Simulation summary

WCoSi (No. 38), under uniaxial strain of +1.6% in the [010] direction by DFT-PBEsol → density of states within about 0.4 eV of the Fermi level 0.612 states/eV per atom
Ni2MnIn (No. 221) by DFT-PBEsol → density of states within about 0.4 eV of the Fermi level 0.725 states/eV per atom, spin polarisation near the Fermi level -16.03 %, largest spin moment on one atom 3.395 μB; vs expt.: Ni2MnIn (Fm-3m): ordered moment 3.7 μB (for Mn, 15 K, XMCD)
TaNbW2 (P2/m) by DFT-PBE → density of states within about 0.4 eV of the Fermi level 0.691 states/eV per atom
Sn4SSe5Te2 (P3m1) by PBE+D3(BJ) → density of states within about 0.4 eV of the Fermi level 0.280 states/eV per atom
CsGa7 (No. 166), under uniaxial strain of +1% in the [0001] direction by DFT-PBEsol → density of states within about 0.4 eV of the Fermi level 0.207 states/eV per atom, energy relative to the unstrained cell 0.420 meV/atom, uniaxial stress, positive in tension 0.808 GPa
Ir5Co3Al8 (Amm2), -1% biaxial strain in the (100) plane by DFT (LDA) → density of states within about 0.4 eV of the Fermi level 0.291 states/eV per atom, energy relative to the unstrained cell 2.811 meV/atom, mean in-plane stress, positive in tension -3.833 GPa
Cr2CN (No. 166), spin-paired calculation by DFT-PBE → density of states within about 0.4 eV of the Fermi level 1.310 states/eV per atom, energy relative to the ferromagnetic start 148.5 meV per Cr atom
AgAl5Cu (No. 187) by DFT-PBE → density of states within about 0.4 eV of the Fermi level 0.329 states/eV per atom
BaLa2Cu2O6 (No. 139), lattice parameters set to SrLa2Cu2O6 values by DFT-PBE → density of states within about 0.4 eV of the Fermi level 0.212 states/eV per atom
Ni3B (Pnma), +2.4% uniaxial strain along [010], other dimensions held by SCAN → density of states within about 0.4 eV of the Fermi level 0.864 states/eV per atom
Sn6As3I2Cl (No. 12) by DFT-PBEsol → density of states within about 0.4 eV of the Fermi level 0.155 states/eV per atom
MnN (No. 139) by DFT-PBEsol → density of states within about 0.4 eV of the Fermi level 0.522 states/eV per atom, largest spin moment on one atom 2.917 μB; vs expt.: MnN (θ, tetragonally distorted rocksalt, I4/mmm): ordered moment 3.3 μB (for Mn, 298 K, neutron powder diffraction)
TiP (P63/mmc) by DFT (LDA) → density of states within about 0.4 eV of the Fermi level 0.845 states/eV per atom, largest spin moment on one atom 0.000 μB
PbSi5C5Sn (No. 8) by DFT-PBE (remark: doubtful) → density of states within about 0.4 eV of the Fermi level 0.230 states/eV per atom
Pb6C5Ge (No. 146) by DFT-PBEsol → density of states within about 0.4 eV of the Fermi level 0.083 states/eV per atom
WSi2C3 (No. 156) by rev-vdW-DF2 (remark: doubtful: the average over energy may be far from the value at the Fermi level itself, and can even change the other way) → density of states within about 0.4 eV of the Fermi level 0.301 states/eV per atom
Ir3Ge7-type Mo3Sb7, under uniaxial strain of +1.5% in the [111] direction by DFT-PBEsol → density of states within about 0.4 eV of the Fermi level 0.839 states/eV per atom, energy relative to the unstrained cell 2.566 meV/atom, uniaxial stress, positive in tension 2.577 GPa
CuCo5O6 (No. 156), under 8 GPa by vdW-DF-C09 → density of states within about 0.4 eV of the Fermi level 1.121 states/eV per atom, spin polarisation near the Fermi level -32.16 %, largest spin moment on one atom 2.320 μB
Zr3C2N (P63/mcm) by DFT-PBEsol → density of states within about 0.4 eV of the Fermi level 0.316 states/eV per atom, energy relative to the P6322 order -22.87 meV/atom
SnCd6SeTe6 (Cm) by DFT-PBE → density of states within about 0.4 eV of the Fermi level 0.190 states/eV per atom
Bi-II by DFT-r2SCAN → density of states within about 0.4 eV of the Fermi level 0.514 states/eV per atom
CoNi2RhAl4 (Pmmm) by DFT-PBE → density of states within about 0.4 eV of the Fermi level 0.494 states/eV per atom
ordered W0.75Mo0.25Te2 (No. 6) by PBE+D3(BJ) → density of states within about 0.4 eV of the Fermi level 0.316 states/eV per atom
CaPb2 (No. 194), lattice parameters set to CaIn2 values by DFT-PBEsol → density of states within about 0.4 eV of the Fermi level 0.463 states/eV per atom, highest zone-centre vibration of the computed cell 184.5 cm⁻¹